First-principles data

compound & space group & system & method & remark & result & measured \\
\hline
CuAs$_2$ & Pnnm & - & LDA (VWN) & - & density of states N(E) averaged over approximately E$_F$ ± 0.2 eV 0.434 states/eV per atom & - \\
SbI$_3$ & P6$_3$ & -3.6% uniaxial deformation along [11-20] & HSE06@PBE & - & computed E$_{gap}$ 2.11 eV & unstrained SbI3 (R-3): band gap = 2.1 eV (single crystal, 295 K, optical absorption) \\
InGaPSb & Pmm2 & - & SevenNet-0 (machine-learned potential) & without LO-TO splitting & top zone-centre optical mode 274 1/cm & - \\
ScBi & Fm-3m & lattice fixed to that of ScSb & LDA & - & compression modulus 92 GPa & - \\
YScInN$_3$ & P3m1 & under biaxial strain of +1.6% in the (10-10) plane & GW (G0W0 from PBE) & - & computed lowest direct bandgap 2.746 eV & - \\
Fe$_3$Co$_4$ & R-3m & - & PET-OMat-S (machine-learned potential) & - & volume per atom 11.2 Å^3/atom & - \\
Sc$_2$V$_2$PtCu & P4/mmm & under an applied pressure of 4 GPa & PBEsol & - & volume per atom 15.5 Å^3/atom & - \\
WTiSi$_2$ & Pmc2$_1$ & -1.5% uniaxial deformation along [010] & r2SCAN & - & longest W bond length in the first coordination shell 2.599 Å; mean transverse strain ε$_{trans}$ 0.454 % & - \\
Cu$_3$Ag$_3$Sn$_2$ & P4mm & - & r2SCAN & - & volume per atom 16.8 Å^3/atom & - \\
Ta$_2$Nb$_3$TiC$_6$ & Pm & -1.2% uniaxial deformation along [010] & PBEsol & - & density of states N(E) averaged over approximately E$_F$ ± 0.4 eV 0.333 states/eV per atom; energy relative to the unstrained structure 2.660 meV per atom; σ (uniaxial, tension positive) -6.436 GPa & - \\
LiFeC$_2$O$_6$ & R32 & ε = +1.5% along [0001], all other strain components zero & PBE & - & total magnetic moment per atom 0.50 μB/atom & - \\
Cs$_2$PbO$_3$ & Cmcm & - & HSE06 & - & computed lowest direct bandgap 2.979 eV & - \\
CuS & P4$_2$/mmc & under biaxial strain of +2% in the (001) plane & PBEsol+D3(BJ) & - & density of states N(E) averaged over approximately E$_F$ ± 0.2 eV 0.381 states/eV per atom; average Fermi velocity 6.450 10⁵ m/s & - \\
pre-perovskite PbTiO$_3$ & - & under biaxial strain of -1% in the (110) plane & SevenNet-0 (machine-learned potential) & - & energy relative to the unstrained structure 1.273 meV per atom; mean in-plane stress (negative in compression) -1.355 GPa & - \\
wurtzite BeO & P63mc & +0.5% biaxial strain in the (0001) plane & HSE06@PBE & - & computed E$_{gap}$ 9.39 eV & unstrained BeO (P63mc): band gap = 10.6 eV \\
Pb$_7$Bi$_4$Se$_{13}$ & C2/m & ε = +1% along [100], all other strain components zero & LDA & - & average electron effective mass 0.13 m_e & - \\